Calculated properties

DFT-PBEsol run on In5Sb4Bi (space group R3m), +0.8% biaxial strain in the (0001) plane finished: unit-cell parameter a = 4.681 Å, lattice parameter c = 56.44 Å, crystal density = 5.908 g/cc, nearest-neighbor distance averaged over all atoms = 2.836 Å, shortest In nearest-neighbour distance = 2.827 Å, largest In–ligand distance in the first coordination shell = 2.901 Å
DFT-PBEsol run on Hf5W3Si6Ge2 (space group Pmm2), +1.2% uniaxial strain along [010] finished: unit-cell parameter a = 3.188 Å, b-axis lattice constant = 8.202 Å, lattice parameter c = 10.09 Å, crystal density = 11.06 g/cc, nearest-neighbor distance averaged over all atoms = 2.647 Å, shortest Ge nearest-neighbour distance = 2.609 Å
DFT-PBE run on CoEr4Mg (space group F-43m) finished: unit-cell parameter a = 13.41 Å
DFT-r2SCAN run on TiHfC2 (space group R-3m) finished: unit-cell parameter a = 3.181 Å, lattice parameter c = 15.52 Å, crystal density = 9.171 g/cc, nearest-neighbor distance averaged over all atoms = 2.230 Å, shortest Hf nearest-neighbour distance = 2.281 Å, largest Hf–ligand distance in the first coordination shell = 2.281 Å
DFT-PBEsol run on TaNb4N5 (space group P-6m2) finished: unit-cell parameter a = 2.932 Å, lattice parameter c = 14.30 Å, crystal density = 9.710 g/cc, nearest-neighbor distance averaged over all atoms = 2.214 Å, shortest N nearest-neighbour distance = 2.213 Å, largest N–ligand distance in the first coordination shell = 2.222 Å
DFT-PBE run on FeZn13 (space group C2/m) finished: unit-cell parameter a = 10.73 Å, b-axis lattice constant = 7.617 Å, lattice parameter c = 5.108 Å, crystal density = 7.345 g/cc, nearest-neighbor distance averaged over all atoms = 2.577 Å, β (conventional cell) = 101.1 °; vs experiment: a = 10.862, b = 7.608, c = 5.061 Å (X-ray diffraction, on the paper's own axes), density 7.18 g/cm³ (monoclinic)
DFT-PBEsol run on Ti3SrCa2O9 (space group Amm2), -1.5% uniaxial strain along [100] finished: unit-cell parameter a = 3.793 Å, b-axis lattice constant = 16.48 Å, lattice parameter c = 5.532 Å, crystal density = 4.375 g/cc, nearest-neighbor distance averaged over all atoms = 1.988 Å, shortest Ca nearest-neighbour distance = 2.413 Å
PBE+D3(BJ) run on Hf4Se3S5 (space group Cm), Cm order with 58% unlike pairs finished: unit-cell parameter a = 12.62 Å, b-axis lattice constant = 7.291 Å, lattice parameter c = 5.902 Å, crystal density = 6.794 g/cc, nearest-neighbor distance averaged over all atoms = 2.570 Å, β (conventional cell) = 90.62 °